DFT results

We ran r2SCAN meta-GGA on the Dy-Cu-Ga compound DyCuGa<sub>3</sub> (space group #119) and found that its mean atomic volume is 17.4 Å³ per atom.

When the La-In compound LaIn<sub>3</sub> (space group #221) is calculated with r2SCAN meta-GGA, the r2SCAN logarithmically averaged phonon energy ħω_log is 9.5 meV, the λ<sub>L</sub> (clean limit, r2SCAN) is 42 nm, the r2SCAN superconducting coherence length in the clean limit is 505 nm, the superconducting gap variation over the Fermi surface (r2SCAN) is 30 % and the r2SCAN-calculated λ × mean-squared phonon energy is 70 meV².

We ran r2SCAN meta-GGA on AgCuCdSiS4 (space group I-4) and found that its D<sub>calc</sub> is 4.44 g/cm³, its ΔE vs. competing phases is 11 meV/atom and its cohesive energy E<sub>c</sub> is 3.64 eV per atom.

When TiV<sub>2</sub>O<sub>4</sub> (titanium vanadium oxide) (space group #65) (temperature: 300) is calculated with r2SCAN+U, the 4-phonon to total scattering rate ratio τ<sub>4ph</sub>⁻¹/τ<sub>tot</sub>⁻¹ for heat-carrying modes (phonon BTE, r2SCAN+U, 300 K) is 12.6 % and the mean free path at which the normalized cumulative κ<sub>ph</sub> reaches 0.5 at room temperature in r²SCAN+U BTE calculations is 20.7 nm.

When CdAlBiTe (space group R3m) is calculated with B3LYP, the magnetic moment is 0.00 μB/atom.

When Bi4Se3S3 (space group R3m) is calculated with r2SCAN+rVV10, the mean atomic volume is 27.5 Å³ per atom.

When Ba<sub>4</sub>Zr<sub>3</sub>TiO<sub>12</sub> (barium zirconium titanium oxide) (space group #123) is calculated with r2SCAN meta-GGA, the D<sub>calc</sub> is 6.14 g/cm³, the ΔE vs. competing phases is 12 meV/atom and the cohesive energy E<sub>c</sub> is 6.74 eV per atom.

When LuVO<sub>3</sub> (lutetium vanadium oxide) (space group #62) is calculated with Meep, on r2SCAN+U with the gap of HSE06, the wire-grid ER (248 nm) is 4.5 dB and the optical transmittance of the wire grid at a wavelength of 248 nm is 85 %.

We ran r2SCAN meta-GGA on Ti<sub>3</sub>SiN (space group #63) and found that its spin polarization of the current (negative for minority spin) is 0.00 %, its lowest plasma frequency ω<sub>p</sub> along any direction is 2.16 eV, its largest plasma energy ħω_p along any direction is 4.75 eV, its ρ<sub>0λ</sub> is 15.6 10⁻¹⁶ Ω m², its best-axis ρλ product is 8.5 10⁻¹⁶ Ω m² and its ρλ figure of merit along the least favorable axis is 34.3 10⁻¹⁶ Ω m².

When Ti<sub>3</sub>GeN<sub>2</sub> (space group #194) is calculated with r2SCAN meta-GGA, the D<sub>calc</sub> is 5.83 g/cm³, the ΔE vs. competing phases is 22 meV/atom, the cohesive energy E<sub>c</sub> is 6.09 eV per atom and the DOS at the Fermi level is 0.42 per eV per atom.

When a (1 1 1) slab of Y<sub>3</sub>ScO<sub>6</sub> (yttrium scandium oxide) (space group #206) is calculated with r2SCAN meta-GGA, the VBM depth below vacuum is 5.73 eV.

We ran HSE06 hybrid DFT on CsAgZrTe3 (space group P21/m) and found that its calculated smallest valence-to-conduction band separation at the same k-point is 0.76 eV.

When Tb2Mg3Ni2 (space group Cmmm) is calculated with r2SCAN meta-GGA, the D<sub>calc</sub> is 5.62 g/cm³, the ΔE vs. competing phases is -3 meV/atom and the DOS at the Fermi level is 0.63 per eV per atom.

When alpha-bismuth ferrite is calculated with HSE06, on the structure from r2SCAN, the electronic contribution to the dielectric constant is 6.31.

We ran r2SCAN meta-GGA on rubidium sulfide (space group #62) and found that its mean atomic volume is 35.2 Å³ per atom. When Rb2S (Fm-3m) is measured, the volume is 37.31 Å³/atom (diffraction).

We ran r2SCAN meta-GGA on ZrSn<sub>2</sub>O<sub>6</sub> (zirconium tin oxide) (space group #162) (carriers: electrons, per-atom: 0.02) and found that its r2SCAN superconducting transition temperature at a doping of 0.02 electrons per atom is 1.3 K, its superconducting critical temperature T<sub>c</sub> at an electron doping of 0.02 per atom (anisotropic theory, r2SCAN) is 3.3 K, its EPC constant λ at an n-type doping level of 0.02 electrons/atom (r2SCAN) is 0.37 and its logarithmic moment ω<sub>log</sub> of the r2SCAN Eliashberg spectral function at a doping level of 0.02 e⁻/atom is 51.4 meV.